Formula & Symmetry & Method & Remark & Result & lab value \\
\hline
tetragonal Hf2RhAu3 & P4mm, No. 99 & r2SCAN meta-GGA & metallic, and in good metals electrons carry most of the heat & electronic thermal conductivity by Wiedemann Franz at 300 K 16 W/(m K); bulk over shear modulus 3.92; longitudinal sound speed 3.83 km/s; transverse sound speed 1.67 km/s; mean sound speed 1.89 km/s; Debye temperature 216 K; minimum lattice thermal conductivity 0.59 W/(m K) & - \\
orthorhombic TaW & Cmme, No. 67 & r2SCAN meta-GGA & metallic, and in good metals electrons carry most of the heat & electronic thermal conductivity by Wiedemann Franz at 300 K 87 W/(m K); bulk over shear modulus 2.63; longitudinal sound speed 4.61 km/s; transverse sound speed 2.32 km/s; mean sound speed 2.60 km/s; Debye temperature 302 K; minimum lattice thermal conductivity 0.78 W/(m K) & - \\
D03-ordered Fe3Co & - & r2SCAN meta-GGA & metallic, and in good metals electrons carry most of the heat & electronic thermal conductivity by Wiedemann Franz at 300 K (PBEsol) 130 W/(m K); bulk over shear modulus 2.02; longitudinal sound speed 6.39 km/s; transverse sound speed 3.49 km/s; mean sound speed 3.89 km/s; Debye temperature 515 K; minimum lattice thermal conductivity 1.5 W/(m K) & - \\
orthorhombic Ta3Mo & Immm, No. 71 & r2SCAN meta-GGA & metallic, and in good metals electrons carry most of the heat & electronic thermal conductivity by Wiedemann Franz at 300 K 54 W/(m K); bulk over shear modulus 3.00; longitudinal sound speed 4.54 km/s; transverse sound speed 2.18 km/s; mean sound speed 2.45 km/s; Debye temperature 282 K; minimum lattice thermal conductivity 0.74 W/(m K) & - \\
tetragonal Mg3HfIr4 & P4/mmm, No. 123 & r2SCAN meta-GGA & metallic, and in good metals electrons carry most of the heat & electronic thermal conductivity by Wiedemann Franz at 300 K 170 W/(m K); bulk over shear modulus 1.94; longitudinal sound speed 4.65 km/s; transverse sound speed 2.57 km/s; mean sound speed 2.87 km/s; Debye temperature 344 K; minimum lattice thermal conductivity 0.88 W/(m K) & - \\
tetragonal MgMoRu2 & P4/mmm, No. 123 & r2SCAN meta-GGA & metallic, and in good metals electrons carry most of the heat & electronic thermal conductivity by Wiedemann Franz at 300 K 29 W/(m K); bulk over shear modulus 1.97; longitudinal sound speed 5.83 km/s; transverse sound speed 3.21 km/s; mean sound speed 3.58 km/s; Debye temperature 433 K; minimum lattice thermal conductivity 1.1 W/(m K) & - \\
hexagonal LaRhSn & P-62m, No. 189 & r2SCAN meta-GGA & metallic, and in good metals electrons carry most of the heat & electronic thermal conductivity by Wiedemann Franz at 300 K 6.3 W/(m K); bulk over shear modulus 2.98; longitudinal sound speed 4.08 km/s; transverse sound speed 1.97 km/s; mean sound speed 2.21 km/s; Debye temperature 231 K; minimum lattice thermal conductivity 0.55 W/(m K) & Debye temperature = 241 K (hexagonal ZrNiAl-type, single crystal, calorimetric, specific heat) \\
tetragonal Ag4SnSb & P4mm, No. 99 & r2SCAN meta-GGA & metallic, and in good metals electrons carry most of the heat & electronic thermal conductivity by Wiedemann Franz at 300 K (PBEsol) 56 W/(m K); bulk over shear modulus 4.81; longitudinal sound speed 3.34 km/s; transverse sound speed 1.35 km/s; mean sound speed 1.52 km/s; Debye temperature 165 K; minimum lattice thermal conductivity 0.44 W/(m K) & - \\
tetragonal Rh2PdZn3 & P4/mmm, No. 123 & r2SCAN meta-GGA & metallic, and in good metals electrons carry most of the heat & electronic thermal conductivity by Wiedemann Franz at 300 K (PBEsol) 140 W/(m K); bulk over shear modulus 2.40; longitudinal sound speed 5.23 km/s; transverse sound speed 2.71 km/s; mean sound speed 3.03 km/s; Debye temperature 379 K; minimum lattice thermal conductivity 1.0 W/(m K) & - \\
tetragonal TaRh4Al5 & P4/mmm, No. 123 & r2SCAN meta-GGA & metallic, and in good metals electrons carry most of the heat & electronic thermal conductivity by Wiedemann Franz at 300 K 55 W/(m K); bulk over shear modulus 1.85; longitudinal sound speed 6.31 km/s; transverse sound speed 3.54 km/s; mean sound speed 3.94 km/s; Debye temperature 488 K; minimum lattice thermal conductivity 1.3 W/(m K) & - \\
tetragonal MgRh2Al & P4/mmm, No. 123 & r2SCAN meta-GGA & metallic, and in good metals electrons carry most of the heat & electronic thermal conductivity by Wiedemann Franz at 300 K 240 W/(m K); bulk over shear modulus 1.70; longitudinal sound speed 6.15 km/s; transverse sound speed 3.53 km/s; mean sound speed 3.92 km/s; Debye temperature 486 K; minimum lattice thermal conductivity 1.3 W/(m K) & - \\
tetragonal EuAu2Al2 & P4/nmm, No. 129 & r2SCAN meta-GGA & metallic, and in good metals electrons carry most of the heat & electronic thermal conductivity by Wiedemann Franz at 300 K (PBEsol) 25 W/(m K); bulk over shear modulus 2.81; longitudinal sound speed 3.68 km/s; transverse sound speed 1.81 km/s; mean sound speed 2.03 km/s; Debye temperature 220 K; minimum lattice thermal conductivity 0.54 W/(m K) & - \\
Pd3Bi2S2 & I213 & r2SCAN meta-GGA & metallic, and in good metals electrons carry most of the heat & electronic thermal conductivity by Wiedemann Franz at 300 K 18 W/(m K); bulk over shear modulus 4.76; longitudinal sound speed 3.21 km/s; transverse sound speed 1.30 km/s; mean sound speed 1.47 km/s; Debye temperature 158 K; minimum lattice thermal conductivity 0.42 W/(m K) & - \\
β-Ta2H & C222 & r2SCAN meta-GGA & metallic, and in good metals electrons carry most of the heat & electronic thermal conductivity by Wiedemann Franz at 300 K 61 W/(m K); bulk over shear modulus 2.94; longitudinal sound speed 4.47 km/s; transverse sound speed 2.16 km/s; mean sound speed 2.43 km/s; Debye temperature 308 K; minimum lattice thermal conductivity 0.89 W/(m K) & - \\
Ti2ZnC MAX phase & - & r2SCAN meta-GGA & metallic, and in good metals electrons carry most of the heat & electronic thermal conductivity by Wiedemann Franz at 300 K 26 W/(m K); bulk over shear modulus 1.76; longitudinal sound speed 6.66 km/s; transverse sound speed 3.79 km/s; mean sound speed 4.21 km/s; Debye temperature 524 K; minimum lattice thermal conductivity 1.4 W/(m K) & - \\
tetragonal YFe4Al8 & I4/mmm, No. 139 & r2SCAN meta-GGA & metallic, and in good metals electrons carry most of the heat & electronic thermal conductivity by Wiedemann Franz at 300 K (PBEsol) 33 W/(m K); bulk over shear modulus 1.33; longitudinal sound speed 7.15 km/s; transverse sound speed 4.38 km/s; mean sound speed 4.84 km/s; Debye temperature 589 K; minimum lattice thermal conductivity 1.5 W/(m K) & - \\